Simulation summary

* AgGeSeS2 (space group #12), -1.5% (001) biaxial strain: HSE06+D3(BJ) calculated energy gap 0.0 eV
* rubidium hydrogen sulfide (RbHS) (space group #63), +2% (001) biaxial strain: BEEF-vdW elastic strain energy 1.241 meV/atom, average in-plane stress (σ_xx + σ_yy)/2 (tensile > 0) 0.419 GPa
* CIn4Cl6O (space group #160): r2SCAN+D3(BJ) ρ_calc 3.210 g/cm³, mean NN distance 2.179 Å, a 13.18 Å, c lattice constant 7.226 Å, avg. 1NN shell distance (In site) 2.502 Å
* TaMoS3Te (space group #156), (0001) biaxial strain, ε_∥ = +2%, ε_⊥ = 0: DFT-LDA net magnetic moment μ 0.0 μ_B/atom
* CaPdSiN (space group #129): TPSS calculated energy gap 0.0 eV
* KBaSb (space group #216): WC (remark: doubtful) hole conductivity effective mass (directional harmonic mean) 1.093 m₀
* CaCdCu4O6 (space group #25): HSE06 hybrid DFT near-Fermi-level density of states (DOS, window half-width ≈ 0.4 eV) 0.202 states/eV per atom
* α-V2O5 (space group Pmmn), -1% biaxial strain in the (001) plane: PBEsol+DMFT largest screened d-shell local moment in the paramagnetic phase 0.028 Bohr magnetons, maximum short-time (τ = 0) d-shell moment 1.462 Bohr magnetons
* vacancy-ordered double perovskite Rb2WCl6: r2SCAN meta-GGA ρ_calc 3.802 g/cm³, mean NN distance 2.630 Å, a 9.971 Å, ⟨d⟩ from the W site to its 6 NNs 2.374 Å [measured: a = 10 Å (K2PtCl6 type, X-ray powder diffraction)]
* TiWS2Te2 (space group P-6m2), +2% uniaxial strain along [11-20], other dimensions held: HSE06 hybrid DFT (remark: doubtful: the cells may be in different spin or electronic states, so their differences needn't come from the stated change) net magnetic moment μ 0.0 μ_B/atom
* Lu3HfPd4 (space group #8), uniaxial [001] strain of +0.8%: DFT (PBEsol) mean atomic volume 20 Å^3/atom
* RbNaTe (space group #129): PET-OMat-S (machine-learned potential) G_VRH 8.35 GPa, modulus of elasticity (Hill average) 21.19 GPa, elastic tensor component C11 28.87 GPa, elastic tensor component C12 5.92 GPa, elastic tensor component C13 10.99 GPa, elastic tensor component C33 23.82 GPa
* AuCuGa2Se4 (space group #121): SOGGA G_VRH 21.63 GPa, modulus of elasticity (Hill average) 58.92 GPa, elastic tensor component C11 89.03 GPa, elastic tensor component C12 60.48 GPa, elastic tensor component C13 62.13 GPa, elastic tensor component C33 91.26 GPa
* rocksalt cadmium(II) oxide: optB88-vdW near-Fermi-level density of states (DOS, window half-width ≈ 0.4 eV) 0.341 states/eV per atom
* cotunnite HfO2 (space group Pnma), -1% uniaxial strain along [010]: HSEsol calculated direct gap E_g,dir 4.764 eV [measured: unstrained HfO2 (monoclinic, P21/c): smallest direct gap 5.61 eV (powder, 300 K, diffuse reflectance)]
* Cs4KF5 (space group #79): HSE06 hybrid DFT (remark: doubtful: it includes the strain energy of another functional's geometry) formation energy from the elements -2.7 eV per atom